DFT results

Ba2GeMoO6 in P4/mmm, No. 123 was studied in PBE, where its c13 equals 58.79 GPa, its c33 equals 137.1 GPa, its c44 equals 92.50 GPa and its largest single-site spin moment (m_max) equals 0.473 μB. Ru3Ni in P-6m2, No. 187 was studied in r2SCAN, where its c13 equals 174.6 GPa, its c33 equals 544.4 GPa, its c44 equals 123.9 GPa, its Voigt-Reuss-Hill Poisson ratio ν_VRH equals 0.283, its polycrystalline longitudinal elastic wave velocity v_l equals 6.567 km/s and its aggregate shear-wave velocity V_S equals 3.614 km/s. Within PBEsol, SrCdO2 in P4/mmm, No. 123 (in the SrFeO2 lattice) is found to have a c13 of 109.7 GPa, a c33 of 181.1 GPa, a c44 of 36.46 GPa, a Voigt-Reuss-Hill Poisson ratio ν_VRH of 0.344, a polycrystalline longitudinal elastic wave velocity v_l of 6.582 km/s and an aggregate shear-wave velocity V_S of 3.208 km/s. Within PBEsol, LiNbO3-type MgSiO3 (remark: doubtful) is found to have a c13 of 115.3 GPa. As measured, Al (Fm-3m) has a transverse speed of sound of 3.04 km/s (approximate). As measured, Al (fcc, Fm-3m) has a Poisson's ratio of 0.35. As measured, Al (phase not stated) has a longitudinal speed of sound of 6.42 km/s (298 K, orientation average). Within r2SCAN, hcp Al in P6_3/mmc, No. 194 is found to have a c13 of 59.23 GPa, a c33 of 143.5 GPa, a c44 of 20.41 GPa, a Voigt-Reuss-Hill Poisson ratio ν_VRH of 0.346, a polycrystalline longitudinal elastic wave velocity v_l of 6.795 km/s and an aggregate shear-wave velocity V_S of 3.295 km/s. LaYSe3 in P3m1 was studied in PBEsol, where its c13 equals 49.60 GPa, its c33 equals 53.86 GPa, its c44 equals 36.16 GPa, its Voigt-Reuss-Hill Poisson ratio ν_VRH equals 0.382, its polycrystalline longitudinal elastic wave velocity v_l equals 3.651 km/s and its aggregate shear-wave velocity V_S equals 1.595 km/s. Experiment gives MgSiN2 (Pna21) a Poisson's ratio of 0.246 (powder), a longitudinal speed of sound of 10.33 km/s (polycrystal) and a transverse speed of sound of 5.99 km/s (polycrystal). Within r2SCAN, chalcopyrite MgSiN2 is found to have a c13 of 161.1 GPa, a c33 of 212.7 GPa, a c44 of 182.4 GPa, a Voigt-Reuss-Hill Poisson ratio ν_VRH of 0.261, a polycrystalline longitudinal elastic wave velocity v_l of 10.23 km/s and an aggregate shear-wave velocity V_S of 5.816 km/s. Al4As3Sb in P3m1 was studied in PBEsol, where its c13 equals 33.61 GPa, its c33 equals 136.6 GPa, its c44 equals 27.70 GPa, its Voigt-Reuss-Hill Poisson ratio ν_VRH equals 0.277, its calculated Vickers hardness (empirical relation) equals 5.227 GPa and its polycrystalline longitudinal elastic wave velocity v_l equals 5.391 km/s. Al3AsSb2 in P3m1 was studied in PBE, where its c13 equals 27.60 GPa, its c33 equals 108.8 GPa and its c44 equals 27.75 GPa. RhNiAl2 in P4/mmm was studied in PW91, where its c13 equals 151.1 GPa, its c33 equals 233.7 GPa and its c44 equals 114.2 GPa. Sc2InAlN4 in P4/mmm, No. 123 was studied in PBEsol, where its c13 equals 121.9 GPa, its c33 equals 335.6 GPa and its c44 equals 150.9 GPa. ScGe2SbS5 in P3m1, No. 156 was studied in LDA, where its c13 equals 30.25 GPa, its c33 equals 86.02 GPa, its c44 equals 34.22 GPa and its Voigt-Reuss-Hill Poisson ratio ν_VRH equals 0.238. Within LDA, 3R-NbS2 in R3m, No. 160 is found to have a c13 of 14.16 GPa, a c33 of 70.42 GPa, a c44 of 12.58 GPa and a Voigt-Reuss-Hill Poisson ratio ν_VRH of 0.278. Within PBEsol, ZnHfO3 in R3c, No. 161 is found to have a c13 of 129.3 GPa, a c33 of 258.9 GPa, a c44 of 80.12 GPa, a Voigt-Reuss-Hill Poisson ratio ν_VRH of 0.316, a polycrystalline longitudinal elastic wave velocity v_l of 5.891 km/s and an aggregate shear-wave velocity V_S of 3.056 km/s. TiTaSi2 in P4/mmm, No. 123 was studied in r2SCAN, where its c13 equals 50.76 GPa, its c33 equals 336.4 GPa, its c44 equals 26.74 GPa, its Voigt-Reuss-Hill Poisson ratio ν_VRH equals 0.328, its polycrystalline longitudinal elastic wave velocity v_l equals 5.551 km/s and its aggregate shear-wave velocity V_S equals 2.812 km/s. Within PBE, AuInSn2 in P-3m1, No. 164 is found to have a c13 of 33.17 GPa, a c33 of 39.01 GPa, a c44 of 12.92 GPa, a Voigt-Reuss-Hill Poisson ratio ν_VRH of 0.368, a polycrystalline longitudinal elastic wave velocity v_l of 2.570 km/s and an aggregate shear-wave velocity V_S of 1.175 km/s.